PBE predicts that cubic AlAuCu2 (F-43m, #216) (using the Cu2AuSn cell parameters) has a mean density of states in a window of roughly ±0.2 eV centred on EF of 0.303 states/eV per atom and an avg. Fermi velocity vF of 11.63 10⁵ m/s.
PBE predicts that B2 PtTi (Pm-3m, #221) has a mean density of states in a window of roughly ±0.2 eV centred on EF of 1.466 states/eV per atom, an avg. Fermi velocity vF of 3.786 10⁵ m/s, a stiffness matrix element C11 of 153.1 GPa, a stiffness matrix element C12 of 199.9 GPa and a stiffness matrix element C44 of 49.46 GPa.
BLYP predicts that monoclinic AsNb4P3 (C2, #5) ([010] axis strained uniaxially by +3%) (remark: doubtful) has a mean density of states in a window of roughly ±0.2 eV centred on EF of 0.190 states/eV per atom.
r2SCAN predicts that trigonal HfN3Nb2 (P-3m1, #164) has a mean density of states in a window of roughly ±0.2 eV centred on EF of 0.399 states/eV per atom.
PBEsol gives orthorhombic NbO6Sn2Zr (Pmm2, #25) a mean density of states in a window of roughly ±0.2 eV centred on EF of 0.206 states/eV per atom.
r2SCAN predicts that tetragonal N3W4 (I4/mmm, #139) (external pressure of 2 GPa) has a mean density of states in a window of roughly ±0.2 eV centred on EF of 0.689 states/eV per atom.
LDA gives a 2D form of HfS3SeW (using the WMoS3Se cell parameters) a mean density of states in a window of roughly ±0.2 eV centred on EF of 0.491 states/eV per atom.
PBEsol gives orthorhombic AlCoCu (Imma, #74) (external pressure of 8 GPa) a mean density of states in a window of roughly ±0.2 eV centred on EF of 0.598 states/eV per atom, a degree of spin polarisation around EF of -33.20 % and a maximum spin magnetic moment on a single atom of 0.946 Bohr magnetons.
LDA gives tetragonal AlCl2Pd3Zr2 (I-4m2, #119) (external pressure of 0.5 GPa) a mean density of states in a window of roughly ±0.2 eV centred on EF of 0.554 states/eV per atom.
revPBE predicts that Ni2PdSn (F-43m) has a mean density of states in a window of roughly ±0.2 eV centred on EF of 0.700 states/eV per atom and an avg. Fermi velocity vF of 4.900 10⁵ m/s.
PBE gives orthorhombic Ni3P4Ru3 (Pmm2, #25) ([001] axis strained uniaxially by -1.6%) a mean density of states in a window of roughly ±0.2 eV centred on EF of 0.554 states/eV per atom, a degree of spin polarisation around EF of -11.71 %, a maximum spin magnetic moment on a single atom of 0.252 Bohr magnetons, a strain energy Es of 2.012 meV/atom and a tension-positive uniaxial stress of -2.798 GPa.
PBEsol predicts that tetragonal Co2NiPt (P4mm, #99) (using the PtNiSi2 cell parameters) has a mean density of states in a window of roughly ±0.2 eV centred on EF of 1.429 states/eV per atom, an avg. Fermi velocity vF of 2.334 10⁵ m/s, a degree of spin polarisation around EF of -74.07 %, a maximum spin magnetic moment on a single atom of 1.844 Bohr magnetons, a direction-averaged Drude plasma frequency of 5.700 eV and a ħω_p,ab of 5.284 eV.
vdW-DF-cx gives Ru3Ir (P-3m1) (+1% biaxial strain in the (11-20) plane) a mean density of states in a window of roughly ±0.2 eV centred on EF of 0.863 states/eV per atom.
PBE predicts that trigonal cadmium germanium nitride (P3m1, #156) (+3% equibiaxial strain in (0001)) has a mean density of states in a window of roughly ±0.2 eV centred on EF of 0.166 states/eV per atom, an avg. Fermi velocity vF of 1.769 10⁵ m/s, a strain energy Es of 14.19 meV/atom and an average in-plane stress (σxx + σyy)/2 (tensile > 0) of 5.477 GPa.
PBEsol predicts that cubic InMnNi2 (Fm-3m, #225) has a mean density of states in a window of roughly ±0.2 eV centred on EF of 0.665 states/eV per atom, an avg. Fermi velocity vF of 4.684 10⁵ m/s, a degree of spin polarisation around EF of -32.30 % and a maximum spin magnetic moment on a single atom of 3.463 Bohr magnetons. In the lab, InMnNi2 (Fm-3m) shows an ordered moment of 3.7 μB (for Mn, 15 K, XMCD).
PBE predicts that orthorhombic InLiOTe (Pmm2, #25) (-1.5% equibiaxial strain in (001)) has a mean density of states in a window of roughly ±0.2 eV centred on EF of 0.271 states/eV per atom, an avg. Fermi velocity vF of 4.712 10⁵ m/s, a strain energy Es of 1.542 meV/atom and an average in-plane stress (σxx + σyy)/2 (tensile > 0) of -0.683 GPa.
PBE+D3(BJ) gives hexagonal ReSSe (P-6m2, #187) a mean density of states in a window of roughly ±0.2 eV centred on EF of 0.854 states/eV per atom, a Voigt–Reuss–Hill shear modulus of 31.44 GPa, a VRH Young's modulus of 74.64 GPa, a stiffness matrix element C11 of 90.92 GPa, a stiffness matrix element C12 of -2.98 GPa and a stiffness matrix element C13 of 27.59 GPa.
LDA gives hexagonal MoReS2Se2 (P-6m2, #187) a mean density of states in a window of roughly ±0.2 eV centred on EF of 0.382 states/eV per atom.
PBE gives hexagonal Ag4Ge2Zr3 (P-62m, #189) (-3% equibiaxial strain in (0001)) a mean density of states in a window of roughly ±0.2 eV centred on EF of 0.388 states/eV per atom, a strain energy Es of 8.770 meV/atom and an average in-plane stress (σxx + σyy)/2 (tensile > 0) of -3.170 GPa.
PW91 predicts that C54 titanium disilicide (Fddd, #70) has a mean density of states in a window of roughly ±0.2 eV centred on EF of 0.375 states/eV per atom.
r2SCAN predicts that SnGeS4 (Cmmm) has a mean density of states in a window of roughly ±0.2 eV centred on EF of 0.099 states/eV per atom.
PBEsol gives tetragonal Au2Mn (I4/mmm, #139) (external pressure of 15 GPa) a mean density of states in a window of roughly ±0.2 eV centred on EF of 0.299 states/eV per atom, an avg. Fermi velocity vF of 8.143 10⁵ m/s, a degree of spin polarisation around EF of 1.20 % and a maximum spin magnetic moment on a single atom of 3.754 Bohr magnetons. When Au2Mn (CaC2 type, I4/mmm) at ambient pressure is measured, the ordered moment is 3 μB (for Mn).
LDA gives B2 PdZn a mean density of states in a window of roughly ±0.2 eV centred on EF of 0.397 states/eV per atom and an avg. Fermi velocity vF of 6.989 10⁵ m/s.
PBEsol predicts that tetragonal GeSbZr (P4/nmm, #129) ([100]–[001] shear strain: +1.5%) has a mean density of states in a window of roughly ±0.2 eV centred on EF of 0.344 states/eV per atom, a strain energy Es of 1.172 meV/atom and a shearing stress of 1.259 GPa.
PBE predicts that niobium metal has a mean density of states in a window of roughly ±0.2 eV centred on EF of 1.530 states/eV per atom and an avg. Fermi velocity vF of 5.532 10⁵ m/s.
PBE predicts that hexagonal CoCuSn2 (P-6m2, #187) ([11-20] axis strained uniaxially by -3%) has a mean density of states in a window of roughly ±0.2 eV centred on EF of 0.765 states/eV per atom, a strain energy Es of 3.329 meV/atom and a tension-positive uniaxial stress of -1.812 GPa.
RPBE gives D022 HfAl3 (I4/mmm) a mean density of states in a window of roughly ±0.2 eV centred on EF of 0.326 states/eV per atom and an avg. Fermi velocity vF of 6.425 10⁵ m/s.
LAK gives Pb2Si (Imm2) (+0.75% uniaxial strain along [100]) a mean density of states in a window of roughly ±0.2 eV centred on EF of 0.193 states/eV per atom, a strain energy Es of 0.147 meV/atom and a tension-positive uniaxial stress of 0.254 GPa.
WC gives trigonal CN2Ta6 (P312, #149) (+1.6% equibiaxial strain in (10-10)) a mean density of states in a window of roughly ±0.2 eV centred on EF of 0.308 states/eV per atom.
PBEsol gives Cu4SeTe3 (P-6m2) (remark: doubtful) a mean density of states in a window of roughly ±0.2 eV centred on EF of 0.418 states/eV per atom.
PBE gives a 2D form of MoS4Ta (biaxially strained in plane by +1.5%) a mean density of states in a window of roughly ±0.2 eV centred on EF of 0.420 states/eV per atom, a strain energy Es of 6.397 meV/atom and an average in-plane stress σ2D (+ tensile, − compressive) of 2.190 N/m.
r2SCAN predicts that tetragonal InLa4Si4Sn (P4/m, #83) (external pressure of 6 GPa) has a mean density of states in a window of roughly ±0.2 eV centred on EF of 0.426 states/eV per atom.